Computed values

According to r2SCAN, the (1 0 3) surface plane of yttrium iridium germanide (YIrGe2) [Immm] has a work function of 4.0 eV.

At the r2SCAN+U level, CaCrP2O7 [P-1] shows a shear modulus of 37 GPa and a Young's modulus of 93 GPa.

At the r2SCAN+rVV10 level, the (0 1 0) surface plane of Ag2SnSeS2 [Imm2] shows a surface energy of 0.4 J/m².

According to r2SCAN, the (010) surface of LaSbO4 [C2/c] has a surface energy of 0.8 J/m².

According to r2SCAN+rVV10, the (1 0 0) surface plane of Ba4GeAs4 [P-43n] (remark: may be polar) has a surface energy of 0.6 J/m².

At the r2SCAN level, lead magnesium mercury sulfide (PbMg18Hg17S36) [C2] shows a net moment of 0.0 μB per atom.

At the r2SCAN level, the (0 0 1) surface plane of ordered Cu2Te0.5Se2.5 [Pmmn] shows a surface energy of 0.2 J/m².

According to r2SCAN, intermetallic Ta2Nb2Ru [R-3m] has an energy of formation of -0.3 eV per atom.

At the r2SCAN level, Tm3Au3Bi4 [I-43d] shows a density of 12.75 g/cm³ and an energy above competing phases of 62 meV/atom.

According to r2SCAN+rVV10, SrPd6Ga4 [P-6m2] has a shear modulus of 49 GPa and a Young's modulus of 131 GPa.

According to r2SCAN, lithium beryllium phosphide (LiBeP) [P4/nmm] has an energy of formation of -0.7 eV per atom.

At the r2SCAN+rVV10 level, KAlMo2O8 [P-3m1] shows a volume of 15 Å³ per atom.

At the r2SCAN level, Fe as a dilute alloying solute in hafnium tantalum carbide (HfTa5C6) [C2/m] shows a heat of solution of Fe of 1.52 eV, a heat of solution of Fe at saturation of 1.52 eV and a change of volume by one atom of Fe of -3.6 Å³.

When Er2Si2O7 (C2/m) is measured, the Young's modulus is 182 GPa (beta (type C), ceramic, 300 K, nanoindentation). According to r2SCAN, C-type Er2Si2O7 has a shear modulus of 67 GPa and a Young's modulus of 177 GPa.

At the r2SCAN level, the (1 1 0) surface plane of bismuth platinum telluride (BiPtTe) [P213] shows a surface energy of 0.6 J/m².

At the RPBE level, the (1 0 1) surface plane of intermetallic DyIrAl [Pnma] (slab: large) shows an adsorption energy of CO by RPBE of -1.75 eV.